Simulation summary

| compound | symmetry | system | experimental value | theory | remark | result |
|---|---|---|---|---|---|---|
| LiHf5 | P-62m | - | - | r²SCAN | - | crystal density 11.64 g/cm³; average distance from each atom to its closest neighbor 3.067 Å; lattice parameter a 5.467 Å; unit-cell parameter c 4.954 Å; average nearest-neighbor distance at the 12-coordinate Li site 3.108 Å |
| monoclinic Cd5PbS3Se3 | Cm | - | - | r²SCAN | doubtful: it includes the strain energy of another functional's geometry | formation energy -0.7 eV atom⁻¹ |
| OTl2 | - | two-dimensional (2D) nanosheet, biaxial strain ε_∥ = -3% | - | HSE06@PBE | - | electron affinity 4.1 eV |
| monoclinic Li2NbO6Ta | C2 | - | - | GGA-PBEsol | - | m_h* (harmonic average over directions) 1.570 mₑ |
| HfPtSSe3 | - | two-dimensional (2D) nanosheet | - | GGA-PBE | - | calculated lowest direct bandgap 0.813 eV |
| trigonal MoReS4 | P-3m1 | - | - | PBE+D3(BJ) | - | lattice parameter a 3.138 Å; unit-cell parameter c 23.88 Å; crystal density 6.693 g/cm³; average distance from each atom to its closest neighbor 2.395 Å; minimum first-shell distance around Re 2.382 Å; distance from Re to its farthest first-shell neighbor 2.414 Å |
| WV2MoO10 | P-4 | -1% uniaxial strain along [100] | - | HSE | - | maximum local spin moment 1.018 μ_B |
| alpha-GaO4P | - | - | volume = 12.74 Å³/atom (293 K, diffraction) | GGA-PBE | - | cell volume per atom 14 Å3/atom |
| monoclinic S6Se2SnW3 | Pm | +3% equibiaxial strain in (001), other strain components zero | - | PBE+D3(BJ) | - | average distance from each atom to its closest neighbor 2.467 Å; minimum first-shell distance around S 2.386 Å; distance from S to its farthest first-shell neighbor 2.635 Å |
| In2AsAlN4 | Pm | - | - | PET-OMat-S (machine-learned potential) | - | cell volume per atom 15 Å3/atom |
| monoclinic Mn3SSe2 | C2/m | - | - | MACE-MPA-0 (machine-learned potential) | - | formation energy -0.4 eV atom⁻¹ |
| delta2-MoN | - | uniaxially strained by +1.5% along [0001] | - | GGA-PBE | - | density of states N(E) averaged over approximately E_F ± 0.2 eV 0.506 states/eV per atom; mean Fermi speed 6.717 10⁵ m/s; uniaxial stress σ (positive in tension) 9.700 GPa |
| cubic AuSn3 | Fm-3m | - | - | PET-OMAD-S (machine-learned potential) | - | c11 55.71 GPa; c12 70.19 GPa; c44 -6.07 GPa |
| rhombohedral BiFeO3 | R3c | +3% uniaxial strain along [0001], other dimensions held | BiFeO3 (perovskite): saturation moment per atom = 0.01 μB (in a saturating field, 5 K, weak ferromagnetism of canted antiferromagnet, epitaxial film, SQUID magnetometry) | rSCAN | not the ground state | magnetic moment 1.0 μ_B/atom |
| barium monoferrite (BaFe2S4) | I4/m | +1.6% biaxial strain in the (001) plane | - | r²SCAN+rVV10 | - | m_h* (harmonic average over directions) 2.092 mₑ; maximum local spin moment 3.255 μ_B |
| orthorhombic AsCdISr | Pmm2 | - | - | PBE+D3(BJ) | - | cell volume per atom 41 Å3/atom |